Crystal & Symmetry & Method & Average volume per atom [A^3/atom] & experiment \\
\hline
As5AlN3P3 & P3m1 & PET-OMat-S (machine-learned potential) & 21 & - \\
ordered GeS0.125Se0.375Te0.5 & R-3m & GGA-PBEsol & 23 & - \\
YC6 & R-3m & HSEsol & 10 & - \\
PtMn2Ge & P4/mmm & HSE03 & 16 & - \\
Ag2MgSrSi2 & P-3m1 & HSE & 21 & - \\
W2GaC & R3m & r²SCAN & 13 & - \\
In4GeSb2Se & I-42m & r²SCAN & 32 & - \\
Ca2PtGaN & P4/mmm & r²SCAN & 19 & - \\
silver aluminum selenide & P3m1 & PET-OMat-S (machine-learned potential) & 22 & AgAlSe2 (I-42d): volume = 23.83 Å³/atom (diffraction) \\
ZnBaSi & P-6m2 & optB88-vdW & 27 & ZnBaSi (P63/mmc): volume = 26.90 Å³/atom (diffraction) \\
Al3In2N3P2 & R3m & PET-OMAD-S (machine-learned potential) & 16 & - \\
In2BAs2Sb & Imm2 & WC & 24 & - \\